Simulation summary

formula, space group, system, functional, result, experimental value
AgSe2NbO7, "Cmcm, #63", -, PBE+D3(BJ), V/N 14 Å^3/atom, "volume 14.10 Å³/atom (293 K, diffraction)"
Li2ZrWO6, "P4/m, #83", -, PBE+U, Voigt–Reuss–Hill shear modulus 81.79 GPa; E_VRH 203.9 GPa; elastic stiffness constant C11 205.4 GPa; elastic stiffness constant C12 101.2 GPa; elastic stiffness constant C13 47.08 GPa, -
Al4P2AsSb, "Pmm2, #25", uniaxially strained by -1.5% along [001], PBEsol, longest center-to-vertex distance in the Al coordination polyhedron 2.615 angstrom; mean transverse strain ε_trans 0.510 %, -
cubic BaNbO3, -, -, PBE, ν (Hill average) 0.268; isotropic aggregate V_P 6.677 km/s; polycrystalline transverse sound velocity 3.762 km/s; Debye temperature from elastic constants 516.0 K, -